Formula & Symmetry & Case & expt. & Method & Remark & Result \\
\hline
rhombohedral InNi$_{2}$Ti$_{2}$Sb & #160 & - & - & r²SCAN & - & volume per atom 17.2 Å^3/atom \\
cubic KSbO$_{3}$ & #227 & - & - & HSE & - & calculated min. direct gap 3.42 eV \\
KMgBe3F9 & R3 & - & - & DD-r2SCANH & - & calculated E$_{g}$ 14.60 eV \\
CoRhF6 & R-3 & - & - & r²SCAN & - & calculated density 4.86 g cm⁻³; decomposition energy (negative if stable) -8 meV/atom; energy of cohesion 3.92 eV/atom \\
tetragonal VEu$_{2}$O$_{4}$ & #139 & - & - & GGA-PBE & - & calculated density 7.66 g cm⁻³; decomposition energy (negative if stable) -19 meV/atom; energy of cohesion 5.92 eV/atom; DOS at E$_{F}$ 1.31 per eV per atom \\
vacancy-ordered double perovskite Rb$_{2}$TeCl$_{6}$ & #225 & - & optical gap = 2.38 eV (300 K, diffuse reflectance) & HSE & - & calculated E$_{g}$ 3.17 eV \\
anti-Th3P4-type La$_{4}$Sb$_{3}$ & - & - & volume = 31.89 Å³/atom (diffraction) & r²SCAN & - & volume per atom 32.8 Å^3/atom \\
monoclinic FeLi$_{2}$O$_{3}$ & #9 & - & - & PBE+U & - & largest atom-resolved magnetic moment 3.21 μB; magnetisation μ$_{0M}$ 0.00 T; ferromagnetic stabilization energy relative to the lowest competing magnetic order -23 meV per magnetic atom \\
orthorhombic PbO$_{2}$ & #62 & - & - & r2SCAN+rVV10 & - & shear modulus G 34.8 GPa; elastic modulus (E) 85.6 GPa \\
tetragonal Be$_{2}$Nb$_{5}$Si & #140 & - & - & r²SCAN & - & E$_{form}$ -0.37 eV/atom \\
Ni2Ir2Be3B & Cmmm & - & - & GGA-PBE & - & volume per atom 9.8 Å^3/atom \\
CsCl-type CsAu & Pm-3m & - & density = 7.065 g/cm³ (CsCl type) & r²SCAN & - & calculated density 7.01 g cm⁻³; decomposition energy (negative if stable) -23 meV/atom; energy of cohesion 2.41 eV/atom \\
monoclinic CdMn$_{4}$Li$_{2}$P$_{4}$ & #6 & - & - & r²SCAN & - & calculated E$_{g}$ 0.58 eV \\
hexagonal CuYGe & #194 & NM calculation & - & r²SCAN & - & E$_{form}$ -0.77 eV/atom \\
orthorhombic HgC$_{2}$H$_{6}$ & #58 & - & - & r2SCAN+D4 & - & total magnetic moment per atom 0.00 μ_B/atom \\
orthorhombic VCdLiO$_{4}$ & #63 & - & - & r2SCAN+U & - & E$_{form}$ -2.18 eV/atom \\
LiMn2HF4 & I41/amd & - & - & r2SCAN+U & - & calculated density 3.01 g cm⁻³ \\
monoclinic Mo$_{2}$O$_{5}$ & #15 & - & - & r2SCAN+U & - & volume per atom 11.6 Å^3/atom \\
rhombohedral VFeO$_{3}$ & #161 & - & - & r2SCAN+U & - & volume per atom 10.2 Å^3/atom \\
monoclinic CdCaSi$_{2}$O$_{6}$ & #15 & - & - & DD-r2SCANH with spin-orbit coupling & - & calculated E$_{g}$ 7.25 eV \\
orthorhombic TcOCl$_{2}$F & #71 & - & - & vdW-DF3-opt2 & the magnetic order is undecided & total magnetic moment per atom 0.27 μ_B/atom \\
PtBr2 & C2/m & - & PtBr2 (phase not stated): density = 6.65 g/cm³ (298 K) & r2SCAN+D4 & - & calculated density 7.13 g cm⁻³; decomposition energy (negative if stable) 54 meV/atom \\
tetragonal Li$_{6}$KAsSe$_{2}$ & #129 & - & - & r²SCAN & - & total magnetic moment per atom 0.00 μ_B/atom \\
CaThI6 & P-31c & - & - & r2SCAN+rVV10 & - & volume per atom 43.2 Å^3/atom \\